HSE06 predicts that NiRhF6 (space group R-3) has a calculated band gap Eg of 2.11 eV.
r2SCAN predicts that AuPF6 (space group Fm-3m) has a ΔEf of -2.13 eV per atom.
r²SCAN + SOC gives C17H16N2O4S (space group P-1) a valence-band spin-splitting energy of 0.00 meV, a valence-band linear Rashba/Dresselhaus spin-splitting coefficient of 0.00 eV Å, an energy separation of the spin-split conduction bands of 0.00 meV and a CB spin-splitting coefficient α of 0.00 eV Å.
r2SCAN gives AcSb5O12 (space group R-3m) a calculated hydrostatic deformation potential of the lowest direct gap (dE/d ln V) of -4.91 eV and a bulk modulus of 85.1 GPa.
r²SCAN+rVV10 gives RbInSnBr6 (space group P312) a first-neighbor distance r(In–Br) of 2.69 Å, a first-neighbor distance r(Sn–Br) of 2.98 Å and a first-neighbor distance r(Rb–Br) of 3.37 Å.
r2SCAN predicts that Er2CoSi2 (space group C2/m) has a ΔEf of -0.80 eV per atom.
r²SCAN + SOC predicts that C12H15ClO3 (space group P2_1) has a valence-band spin-splitting energy of 0.00 meV and an energy separation of the spin-split conduction bands of 0.00 meV.
HSE06 gives Ag2Nb4O11 (space group R-3c) a calculated band gap Eg of 3.58 eV. Experimentally, Ag2Nb4O11 (R3c) has a band gap of 3.1 eV.
HSE06 gives Ba2Ca2SbAsO (space group I4mm) a calculated band gap Eg of 0.98 eV.
r2SCAN predicts that ScNiRh2B (space group P4/mmm) has a calculated band gap Eg of 0.00 eV.
r²SCAN+U shifted to the HSE06 gap predicts that Cs4Fe3F10 (space group Cmce) has an E_onset (direct absorption, α = 1/μm) of 3.78 eV, a calculated E_onset − Eg of 0.00 eV, an E_onset (direct absorption, α = 10/μm) of 8.03 eV, a direct absorption coefficient at 589 nm of 0.00 per μm and a η_max of an ideal 0.5 μm thick solar cell (direct transitions only) of 0.2 %.
r2SCAN predicts that BiGeF5 (space group P1) has a hole effective mass along a direction 15° from [111] of 3.4 m_e, a hole effective mass along a direction 13° from [1−11] of 5.0 m_e and a hole effective mass along a direction 20° from [10−1] of 15 m_e.